First-principles data

Task: estimate the DFT (r2SCAN) result for rhombohedral Zr2Mn3Ga (R-3m, No. 166).
Answer: net spin moment 0.00 μB/atom

Q: What does r2SCAN+rVV10 give for triclinic C6H9N3O5 (P-1, No. 2)?
A: The me* is 5.00 mₑ.

Q: What does DFT (r2SCAN) give for cubic MgRh2Sb (Fm-3m, No. 225)?
A: The reflectance at 450 nm is 41 %, the reflectance at 550 nm is 43 %, the reflectance at 633 nm is 40 % and the reflectance at 650 nm is 41 %.

Task: estimate the r2SCAN shifted to the HSE06 gap result for 18R-ZnS (R3m, No. 160).
Answer: static refractive index n(0) 2.28, high-frequency relative permittivity 5.21, refractive index n (λ = 589 nm) 2.37, long-wavelength birefringence 0.006, birefringence Δn at 589 nm 0.007 and νd 20
Measurements on ZnS (sphalerite, F-43m) find an electronic permittivity of 5.2. Measurements on ZnS (wurtzite, P63mc) find a size of the birefringence of 0.004 (single crystal, at 1400 nm). Measurements on ZnS (zincblende, F-43m) find a refractive index of 2.25 (at 10600 nm).

Task: estimate the DFT (r2SCAN) result for tetragonal LaMg2InSn (I4mm, No. 107).
Answer: EFG Vzz (Sn) 10.5 ×10²¹ V/m² and Sn-site field-gradient asymmetry parameter 0.00

Q: What does r2SCAN+rVV10 shifted to the HSE06 gap give for monoclinic LuScO2I2 (C2/m, No. 12)?
A: The direct absorption edge (α = 1 μm⁻¹) is 4.16 eV, the calculated absorption onset relative to the band gap is 0.69 eV, the direct absorption edge (α = 10 μm⁻¹) is 4.76 eV, the absorption coefficient at 589 nm from direct transitions is 0.00 per μm and the photovoltaic efficiency limit of a 0.5 μm film from direct optical transitions is 0.1 %.

Task: estimate the r2SCAN shifted to the HSE06 gap with spin–orbit coupling result for Cs4CdU3O12 (Im-3m).
Answer: direct absorption edge (α = 10 μm⁻¹) 3.96 eV, absorption coefficient at 589 nm from direct transitions 0.00 per μm and photovoltaic efficiency limit of a 0.5 μm film from direct optical transitions 2.0 %

Q: What does r2SCAN+rVV10 give for rhombohedral PmHICl (R3m, No. 160)?
A: The ΔHf is -1.77 eV per atom.

Task: estimate the DFT (r2SCAN) result for tetragonal Sc4HfCo5 (P4/mmm, No. 123).
Answer: site-projected magnetic moment of Hf -0.26 μB

Task: estimate the DFT (r2SCAN) result for orthorhombic Hf4PtN2 (Cmcm, No. 63).
Answer: avg. Bader vol. (Hf) 13.6 Å³, avg. Bader vol. (Pt) 26.7 Å³ and avg. Bader vol. (N) 12.7 Å³

Q: What does DFT (r2SCAN) give for orthorhombic ZrFeB4 (Cmmm, No. 65)?
A: The Drude plasma energy ħΩ_p is 1.91 eV, the rms electron group velocity at EF is 2.59 ×10⁵ m/s, the resistivity–mean free path product (ρλ) is 37.1 ×10⁻¹⁶ Ω m², the ħω_p,min is 1.86 eV, the maximum plasma frequency is 1.99 eV and the product of bulk resistivity and mean free path (ρ0λ) along the optimal axis is 33.7 ×10⁻¹⁶ Ω m².

Task: estimate the hybrid DFT (HSE06) result for trigonal Ba6P3Br2Cl (P-3m1, No. 164).
Answer: calculated band gap 1.86 eV

Task: estimate the r2SCAN+rVV10 result for orthorhombic SrHgGeSe4 (Ama2, No. 40).
Answer: volume 27.8 Å3/atom
In the lab, it shows a volume of 27.61 Å³/atom (293 K, diffraction).

Task: estimate the DFT (r2SCAN) result for monoclinic ScTi5C6 (C2/m, No. 12).
Answer: ε″ (interband, 0.5 eV) 36, ε″ (interband, 0.75 eV) 35, ε″ (interband, 1 eV) 30, ε″ (interband, 1.25 eV) 24, ε″ (interband, 1.5 eV) 17 and ε″ (interband, 2 eV) 13

Task: estimate the DFT (r2SCAN) result for hexagonal BaNb4O11 (P6322, No. 182).
Answer: mean net atomic charge of Ba from Bader analysis 1.63 e, mean net atomic charge of Nb from Bader analysis 2.90 e and mean net atomic charge of O from Bader analysis -1.20 e

Task: estimate the r2SCAN+U result for rhombohedral NiSc2TiO6 (R3, No. 146).
Answer: energy above hull (E_hull) 24 meV atom⁻¹ and volumetric mass density 4.47 g cm⁻³